DD-r2SCANH predicts that antimony replacing phosphorus (Sb_P) in cubic Zn₄P₆N₁₂O [I4̄3m] (1-in-12 replacement) has a computed max. energy gap near E_F of 5.185 eV and a computed energy gap between occupied and unoccupied states of 5.185 eV.
PBEsol0 predicts that silver replacing copper (Ag_Cu) (5-fold site) in mcbirneyite (copper(II) orthovanadate) (1-in-6 replacement) (remark: doubtful) has a computed max. energy gap near E_F of 2.617 eV. In experiments on undoped Cu3V2O8 (P-1), the band gap is 2.18 eV (powder, diffuse reflectance).
HSE gives Mn substituting for In in wolframite-type InVO4 [P2/c] (1 in 4) a computed max. energy gap near E_F of 1.978 eV, a computed energy gap between occupied and unoccupied states of 1.978 eV, a net spin magnetisation per cell of 4 μB and a largest single-site spin moment (m_max) of 3.523 μB.
HSE predicts that a substitutional molybdenum impurity (Mo_Ge) (site 2 of 2) in 4H-germanium (1-in-32 replacement) has a computed max. energy gap near E_F of 0.430 eV, a computed energy gap between occupied and unoccupied states of 0.430 eV, a net spin magnetisation per cell of 2 μB and a largest single-site spin moment (m_max) of 1.770 μB.
GGA-PBEsol predicts that silicon replacing gallium (Si_Ga) (site 1 of 2) in monoclinic InGa₂Al₂Sb₅ [Cm] (1-in-6 replacement) has a computed max. energy gap near E_F of 0.312 eV and a computed energy gap between occupied and unoccupied states of 0.000 eV.
HSE gives a neutral zinc vacancy defect (v_Zn) (site 1 of 4) in orthorhombic Zn₂SSe [Pmc2₁] (supercell of 32 atoms) a computed max. energy gap near E_F of 1.935 eV, a computed energy gap between occupied and unoccupied states of 0.000 eV and a largest single-site spin moment (m_max) of 0.320 μB.
GGA-PBEsol gives MgCd5HgTe7 [P1] a computed max. energy gap near E_F of 0.625 eV and a computed energy gap between occupied and unoccupied states of 0.625 eV.
HSE gives a neutral arsenic vacancy defect (v_As) in tetragonal In₄P₃As [P4̄m2] (supercell of 32 atoms) a computed max. energy gap near E_F of 0.924 eV and a computed energy gap between occupied and unoccupied states of 0.000 eV.